Q: What does r2SCAN give for Zr2TiAuN (P4/mmm) (on the lattice of Zr2VAuN)?
A: The mean density of states in a window of roughly ±0.2 eV centred on EF is 0.523 states/eV per atom, the spin polarisation of the electronic states near the Fermi level is 8.28 % and the maximum atom-resolved spin moment is 0.515 μ_B.

Q: What does PBEsol give for In₇P₅Sb₂ (R3m)?
A: The Hill shear modulus is 25.76 GPa, the aggregate Young's modulus Y (VRH) is 67.18 GPa, the C11 is 95.30 GPa, the C12 is 41.07 GPa, the C13 is 33.35 GPa and the C33 is 108.0 GPa.

Task: estimate the PBEsol result for zinc-blende gallium mononitride (F-43m) ((110) in-plane biaxial strain of -1.2%).
Answer: static dielectric constant ε0 10.2
In the lab, unstrained GaN (zincblende, F-43m) shows a static permittivity of 9.3.

Task: estimate the PET-OMat-S (machine-learned potential) result for MgRbAsBr₅Cl (P1).
Answer: formation energy -1.29 eV atom⁻¹

Q: What does HSE06+D3(BJ) give for 4H-SnS2 (P63mc) (+4.5% biaxial strain in the (0001) plane)?
A: The calculated VBM–CBM gap is 1.70 eV.
In the lab, unstrained SnS2 (4-layer polytype, P63mc) shows a band gap of 2.22 eV (optical absorption).

Task: estimate the PBEsol result for MgCa₃AsSe₂Cl (Immm).
Answer: average high-frequency dielectric constant 6.606 and isotropically averaged refractive index n(λ → ∞) 2.570

Task: estimate the HSE06 result for SrBaTe₂ (R-3m) ([11-20] axis strained uniaxially by -1.5%) (remark: without LO-TO splitting).
Answer: highest optical phonon frequency at Γ 134 1/cm

Q: What does HSE06 give for NiTiC (P-62m)?
A: The calculated VBM–CBM gap is 0.00 eV.

Q: What does r2SCAN give for Al₂CuBa (R-3m) (constrained to the BaPtAl₂ lattice)?
A: The intrinsic resistivity at 300 K is 33.5 uOhm cm.

Q: What does Stillinger-Weber (force field) give for Zn₃Cd₂S₂Se₃ (Imm2) ([010] axis strained uniaxially by -1.5%)?
A: The atomic volume is 23.3 Å³/atom.

Task: estimate the PBEsol result for Pt₆Ge₂Si (P-62m).
Answer: C33 234.7 GPa, C44 80.93 GPa, ν_VRH 0.401, longitudinal sound velocity vl (polycrystalline) 4.096 km/s, polycrystalline shear wave velocity 1.662 km/s and elastic-constant Debye temperature TD 227.8 K

Q: What does LDA give for AuRb₂I (R-3m) (remark: doubtful)?
A: The average electron effective mass is 0.35 m_e.

Task: estimate the PBEsol result for NaBZrO4 (I-4).
Answer: min. optical phonon freq. at Γ (imag. as negative) 113.5 1/cm

Q: What does PBEsol give for InGa₃P₃Sb (Amm2) (remark: without LO-TO splitting)?
A: The highest optical phonon frequency at Γ is 347 1/cm.

Q: What does LDA give for SnCdF₆ (Fm-3m)?
A: The atomic volume is 17.4 Å³/atom.
When SnCdF6 (R-3) is measured, the volume is 15.06 Å³/atom (diffraction).

Q: What does HISS give for IrY (P6₃/mmc) (remark: doubtful: it relaxed to a cell whose proportions differ from the given one's by over 8%)?
A: The mean density of states in a window of roughly ±0.2 eV centred on EF is 0.402 states/eV per atom and the avg. Fermi velocity vF is 4.108 10⁵ m/s.